Computed values

[r²SCAN] Ga5Sb2AsSe3 (space group No. 25): formation energy per atom = -0.45 eV per atom
[MACE-MPA-0+D3(BJ) (machine-learned potential)] AlInS3 (space group No. 12): formation energy per atom = -0.82 eV per atom
[HSE] CuBaSeF (space group No. 129): formation energy per atom = -2.23 eV per atom
[r²SCAN] MgCa5 (space group No. 123): formation energy per atom = -0.02 eV per atom
[HSE] CuMg2Ca2Se5 (space group No. 44) (remark: doubtful: it includes the strain energy of another functional's geometry): formation energy per atom = -1.34 eV per atom
[MACE-MPA-0+D3(BJ) (machine-learned potential)] GaInCdGeN4 (space group No. 82): formation energy per atom = -0.21 eV per atom
[r²SCAN] BaGe7As6P6 (space group P-1): formation energy per atom = -0.20 eV per atom
[MACE-MPA-0 (machine-learned potential)] Ru2MnMoTa2 (space group No. 107): formation energy per atom = -0.16 eV per atom
[GGA-PBEsol] YTaO4 (space group I41md): formation energy per atom = -3.27 eV per atom; vs lab value: YTaO4 (M' monoclinic, P2/c): formation enthalpy = -2067 kJ/mol (powder, 298 K, oxide melt solution calorimetry with literature oxide enthalpies)
[HSE] Bi3InSe6 (space group P21/m): formation energy per atom = -0.39 eV per atom
[r2SCAN+SOC] HfNbSn (space group I4/mmm) (remark: doubtful: it includes the strain energy of another functional's geometry): formation energy per atom = -0.35 eV per atom
[rVV10] Sn4SSe7 (space group Cm): formation energy per atom = -0.32 eV per atom
[r2SCAN+D3(BJ)] BiAuO2 (space group No. 11): formation energy per atom = -0.82 eV per atom
[r²SCAN] Sc3LuH4O4Se4 (space group No. 8): formation energy per atom = -2.04 eV per atom
[r²SCAN] LiYI4 (space group P2/m), sheet, 1 layer (remark: doubtful: it includes the strain energy of another functional's geometry): formation energy per atom = -1.71 eV per atom
[r²SCAN] SnRh6Ti3Ge2 (space group No. 71): formation energy per atom = -0.81 eV per atom